{"formula": "tetragonal Al3As2Sb", "sg": "I-4m2, #119", "xc": "MACE-MPA-0 (machine-learned potential)", "remark": "without LO-TO splitting", "maximum zone-center phonon frequency (no LO-TO splitting) [cm⁻¹]": 326}
{"formula": "trigonal ordered Mg0.5Zn0.5O", "sg": "P3m1, #156", "case": "+1% biaxial strain in the (0001) plane", "xc": "DFT-LDA", "orientationally averaged effective hole mass (harmonic average) [m₀]": 0.918, "energy relative to the unstrained structure [meV atom⁻¹]": 1.348, "average in-plane stress (tensile positive) [GPa]": 1.992}
{"formula": "Cd5ZnO6", "sg": "P-3m1", "case": "+4.5% biaxial strain in the (0001) plane, other dimensions held", "xc": "GGA-PBEsol", "energy relative to the unstrained structure [meV atom⁻¹]": 45.48, "average in-plane stress (tensile positive) [GPa]": 12.12}
{"formula": "cubic Ba6In2NF", "sg": "Fm-3m, #225", "case": "-1.2% uniaxial strain along [001]", "xc": "PET-MAD-S 1.6 (machine-learned potential)", "mean atomic volume [Å^3/atom]": 34.2}
{"formula": "cubic ordered Mg0.25Cd0.75O", "sg": "P-43m, #215", "xc": "GGA-PBE", "formation enthalpy [eV/atom]": -1.38}
{"formula": "Ba2HfZrO6", "sg": "P4/mmm", "case": "on the lattice of Sr2HfZrO6", "xc": "HSE06@PBE", "computed minimum direct band gap [eV]": 5.425}
{"formula": "orthorhombic Dy2MnZn2Ge6", "sg": "Cmcm, #63", "xc": "GGA-PBE", "formation enthalpy [eV/atom]": -0.38}
{"formula": "hexagonal CaAgAs", "sg": "P63/mmc, #194", "xc": "PBE+D3(BJ)", "shear modulus (VRH average) [GPa]": 33.31, "Hill-averaged Young's modulus [GPa]": 84.38, "elastic tensor component C11 [GPa]": 142.1, "elastic tensor component C12 [GPa]": 71.01, "elastic tensor component C13 [GPa]": 26.67, "elastic tensor component C33 [GPa]": 67.83}
{"formula": "Li2AuGa", "sg": "F-43m", "case": "at 10 GPa", "xc": "MS2", "electronic DOS in a window of about ±0.2 eV centered on the Fermi energy [states/eV per atom]": 0.265, "⟨v_F⟩ [10⁵ m/s]": 11.16}
{"formula": "cotunnite hafnium(IV) oxide", "sg": "Pnma, #62", "case": "-1.5% biaxial strain in the (100) plane", "xc": "HSE06@PBE", "computed VBM–CBM gap [eV]": 4.98, "lab value": "HfO2 (phase not stated): band gap = 5.6 eV (approximate, gate dielectric)"}
{"formula": "hexagonal Na3Cl2Br", "sg": "P-6m2, #187", "case": "+3% biaxial strain in the (0001) plane", "xc": "GGA-PBEsol", "computed VBM–CBM gap [eV]": 3.87}
{"formula": "omega-zirconium", "xc": "DFT-LDA", "electronic DOS in a window of about ±0.2 eV centered on the Fermi energy [states/eV per atom]": 0.971, "⟨v_F⟩ [10⁵ m/s]": 3.445, "shear modulus (VRH average) [GPa]": 43.34, "Hill-averaged Young's modulus [GPa]": 114.7, "elastic tensor component C11 [GPa]": 181.8, "elastic tensor component C12 [GPa]": 86.51, "lab value": "shear modulus = 45.1 GPa (ultrasonic interferometry at 6.9-10.9 GPa), Young's modulus = 118.3 GPa (ultrasonic velocities)"}
{"formula": "monoclinic Sn3Se2", "sg": "P21/m, #11", "xc": "GGA-PBE", "volumetric mass density [g cm⁻³]": 5.801, "mean NN distance [Å]": 2.845, "lattice constant a [Å]": 7.938, "unit-cell parameter b [Å]": 4.161, "cell parameter along the c axis [Å]": 9.151, "∠(a, c) of the conventional cell [deg]": 103.2}
{"formula": "monoclinic ordered Mg0.125Zn0.875Te", "sg": "Pm, #6", "case": "+2.4% uniaxial strain along [100]", "xc": "PET-MAD-S 1.6 (machine-learned potential)", "mean atomic volume [Å^3/atom]": 29.4}
{"formula": "trigonal ordered GaTe0.25Se0.75", "sg": "P3m1, #156", "xc": "HSE06@PBE", "computed VBM–CBM gap [eV]": 1.08}
{"formula": "WPdSi", "sg": "Pnma", "case": "-1% biaxial strain in the (001) plane", "xc": "GGA-PBE", "distance from tungsten to the furthest atom in its first coordination sphere [Å]": 3.341, "out-of-plane strain normal to (001) [%]": 1.095}